Crystal	Space group	Case	Method	Remark	Result	observed
ZnAg2SiTe4	I-42m	-	EV93	-	electron band mass 0.10 mₑ	-
La2AgIn3	P3m1	at 6 GPa	PET-MAD-S 1.6 (machine-learned potential)	-	average volume per atom 25 Å^3/atom	-
B3 BeTe	-	+1.5% uniaxial strain along [001]	MACE-MPA-0 (machine-learned potential)	-	energy difference ΔE with respect to the unstrained lattice 1.070 meV per atom; uniaxial stress σ (positive in tension) 1.009 GPa	-
ZrGeO4	Cmmm	+3% biaxial strain in the (001) plane, other dimensions held	MS2	-	theoretical smallest valence-to-conduction band gap at the same k-point 1.544 eV	-
BaCa2Zn	P4/mmm	-	hybrid DFT (HSE06)	-	second-order elastic constant C13 10.16 GPa; second-order elastic constant C33 33.55 GPa; second-order elastic constant C44 8.82 GPa; Poisson's ratio νH in the Hill approximation 0.235; longitudinal wave velocity of the polycrystalline aggregate 3.175 km/s; transverse acoustic velocity vT in polycrystalline form 1.868 km/s	-
KLi2F3	Immm	-	DFT-LDA	-	hole effective mass (harmonic mean over directions) 2.165 mₑ	-
ordered Ga0.75Al0.25Sb0.25As0.75	Pm	-	hybrid DFT (HSE06)	-	ΔEf -0.4 eV per atom	-
MoSn2	I4/mcm	-	rSCAN	-	density of electronic states g(E) within roughly 0.2 eV on either side of the Fermi level 0.429 states/eV per atom	-
NiB	P63/mmc	-	HISS	-	softest optical mode frequency at q = 0 (negative if unstable) 185.1 1/cm	-
ordered Mg0.5Cd0.5O	R-3m	-	DD-PBE0	-	theoretical band gap Eg 3.2 eV	-
YScCTe	P-3m1	on the lattice of YScCSe	DFT (PBEsol)	-	nearest-neighbor distance averaged over all atoms 2.492 Å; ⟨d⟩ from the Te site to its 6 NNs 2.874 Å	-
Sc4SbS4	I4/m	-	TM	-	density of electronic states g(E) within roughly 0.2 eV on either side of the Fermi level 0.283 states/eV per atom	-
CuCd2GaTe4	I-42m	-	r²SCAN0	-	theoretical band gap Eg 2.1 eV	-
MgS2	Pa-3	-2% biaxial strain in the (001) plane	GW (G₀W₀@r²SCAN)	-	theoretical smallest valence-to-conduction band gap at the same k-point 4.343 eV	-
Rb2KAu3Bi2	R-3m	at 2 GPa	DFT (PBEsol)	-	softest optical mode frequency at q = 0 (negative if unstable) 31.24 1/cm	-
LaYGaGe	Amm2	-	DFT-LDA	-	average volume per atom 24 Å^3/atom	-
TiSiC2	P-4m2	-	DFT (r2SCAN)	-	average volume per atom 12 Å^3/atom	-
RuIrNi2Al4	Pmm2	-	AM05	-	average volume per atom 13 Å^3/atom	-
chalcostibite CuSbS2	Pnma	-1.6% uniaxial strain along [010]	MACE-MPA-0 (machine-learned potential)	without LO-TO splitting	highest Γ-point phonon frequency 303 1/cm	CuSbS2 (orthorhombic chalcostibite, Pnma): highest zone-centre phonon 332 cm⁻¹ (film, Raman spectroscopy)
Hf2RhCu3	P4mm	at 4 GPa	vdW-DF3-opt1	-	average volume per atom 15 Å^3/atom	-
Ba2CuO3	Immm	+0.5% uniaxial strain along [001]	hybrid DFT (HSE06)	-	average volume per atom 17 Å^3/atom	-
MgRh2PtB	P4/mmm	-	AM05	-	ΔEf -0.4 eV per atom	-
ordered PbS0.5Se0.5	C2/m	-	MACE-MPA-0 (machine-learned potential)	-	ΔEf -0.6 eV per atom	-
HfCuGaAl	Pmmm	-	DFT (r2SCAN)	-	softest optical mode frequency at q = 0 (negative if unstable) 102.2 1/cm; λe-ph 0.279; electronic MFP λe (T = 300 K) 12.37 nm	-